First-principles data

Within MACE-MPA-0 (machine-learned potential), Al3GaY2N6 (Cm) is found to have a Hill shear modulus of 57.60 GPa, an E_Hill of 152.6 GPa, a ν_VRH of 0.324, a polycrystalline P-wave velocity of 7.131 km s⁻¹, an isotropic aggregate VS of 3.636 km s⁻¹ and a Debye temperature ΘD from the average sound velocity of 514.5 K.
Within r2SCAN, NbTi2O6 (P-3m1) is found to have a theoretical bandgap of 0.00 eV.
Within PBEsol, a 2D form of PbCl2 is found to have a nearest-neighbor distance averaged over all atoms of 2.893 Å, a thickness t measured between outermost atomic centres of 2.989 Å, a lattice parameter along the a axis of 4.290 Å and an average distance from the Pb site to its 6 nearest neighbors of 2.893 Å.
Within PBE, W2Hf2CN3 (P-6m2) (remark: doubtful: it includes the strain energy of another functional's geometry) is found to have an E_form of -0.66 eV per atom.
Sn3SiO8 (Cmmm) was studied in PBE (remark: doubtful), where its direction-averaged optical dielectric constant equals 4.519 and its isotropically averaged refractive index n(λ → ∞) equals 2.126.
Within MACE-MPA-0 (machine-learned potential), AlInCu2O5 (P63/mmc) is found to have a lowest ω_opt(Γ) (< 0 if imaginary) of 29.23 cm-1.
Al2TlP3 (I-4m2) was studied in PBE (remark: doubtful), where its ε(0) equals 14.7.
Within rev-vdW-DF2, GeBi4Te7 (P-3m1) (at 4 GPa) is found to have a ΔV/V0 of -8.171 %.
As2Se3 (C2/m) was studied in PBE+D3(BJ) (remark: without LO-TO splitting), where its highest phonon wavenumber at q = 0 (without LO–TO splitting) equals 242 cm-1.
Within rigid-ion Morse (force field), orthorhombic perovskite TiCaO3 (+1% uniaxial strain along [001]) is found to have an E_strain of 0.877 meV per atom and a σ (uniaxial, tension positive) of 2.523 GPa.
ZnCdS2 (P63mc) (-2% biaxial strain in the (10-10) plane) was studied in GLLB-SC, where its electron band mass equals 0.19 m0.
tetragonal BiOCl (P4/nmm) (at 4 GPa) was studied in PBE+D3(BJ), where its V/N equals 17.6 Å³/atom. Measurements on BiOCl (P4/nmm) at ambient pressure find a volume of 18.52 Å³/atom (diffraction).
Within PET-OMat-S (machine-learned potential), Pb2SbVO6 (P4/mmm) (remark: without LO-TO splitting) is found to have a highest phonon wavenumber at q = 0 (without LO–TO splitting) of 649 cm-1.
Al5InP6 (Cm) was studied in GFN1-xTB (tight binding), where its V/N equals 22.3 Å³/atom.
Nb3Sb (Pm-3n) (+1.6% uniaxial strain along [001]) was studied in PET-OMat-S (machine-learned potential), where its V/N equals 18.9 Å³/atom. Experiment gives unstrained Nb3Sb (Pm-3n) a volume of 18.24 Å³/atom (diffraction).
Within GW (G₀W₀@PBE), ZrHfO4 (Pc) is found to have a theoretical bandgap of 5.36 eV.
Within rev-vdW-DF2, Ge2SbAsTe5 (P3m1) is found to have a theoretical bandgap of 0.22 eV.
tetragonal CsO2 (+2% biaxial strain in the (001) plane, other dimensions held) was studied in r2SCAN (remark: doubtful), where its distance from oxygen to the closest atom in its first coordination shell equals 1.328 Å and its maximum first-shell O–neighbour separation r_max equals 1.328 Å.
Within LDA, TaSe2 (P63/mmc) is found to have an electronic density of states near the Fermi level (within about 0.2 eV) of 0.791 states/eV per atom.
tiemannite (HgSe) was studied in mBJ (remark: doubtful: the gap is so narrow that the bands may be crossed or inverted), where its theoretical smallest valence-to-conduction band gap at the same k-point equals 0.025 eV. In experiments on it, the band gap is 0.0 eV (zero-gap material).
Within PBE, In3GaN2As2 (P3m1) is found to have an E_form of -0.01 eV per atom.
Pb3S2Se (P-3m1) was studied in PBEsol, where its V/N equals 26.6 Å³/atom.
Within PBE, Co3S4 (Fd-3m) (+1.5% biaxial strain in the (001) plane, other dimensions held) is found to have a nearest-neighbor distance averaged over all atoms of 2.193 Å, a distance from sulfur to the closest atom in its first coordination shell of 2.160 Å and a maximum first-shell S–neighbour separation r_max of 2.284 Å.
Within MACE-MPA-0 (machine-learned potential), SnSi2O6 (C222) (at 4 GPa) is found to have a V/N of 15.8 Å³/atom.
Within PBE, Zn2SSe (P-4m2) (+2.4% biaxial strain in the (110) plane, other dimensions held) is found to have a nearest-neighbor distance averaged over all atoms of 2.437 Å, a distance from zinc to the closest atom in its first coordination shell of 2.416 Å and a maximum first-shell Zn–neighbour separation r_max of 2.498 Å.
Within PET-MAD-S 1.6 (machine-learned potential), AgMo (Cmmm) (+2.25% shear strain between [010] and [100]) is found to have a lowest ω_opt(Γ) (< 0 if imaginary) of 57.79 cm-1.
Within PBEsol, W2Ta (Fmmm) is found to have a lowest ω_opt(Γ) (< 0 if imaginary) of 120.1 cm-1.
Within PBEsol, Ti2CO (R-3m) (on the lattice of Hf2CO) is found to have an electronic density of states near the Fermi level (within about 0.2 eV) of 0.519 states/eV per atom and an average Fermi velocity of 3.129 10⁵ m/s.
Ti2ZnCdO6 (R3) (+0.5% biaxial strain in the (0001) plane) was studied in PBEsol, where its V/N equals 11.0 Å³/atom.
NiFe2MnB2 (Cmm2) was studied in SevenNet-l3i5 (machine-learned potential), where its lowest ω_opt(Γ) (< 0 if imaginary) equals 56.89 cm-1.
Within MACE-MPA-0 (machine-learned potential), IrSrBaO4 (I4mm) (remark: without LO-TO splitting) is found to have a highest phonon wavenumber at q = 0 (without LO–TO splitting) of 555 cm-1.
TiAl2SrO6 (P4/mmm) was studied in HSE03, where its theoretical bandgap equals 1.03 eV.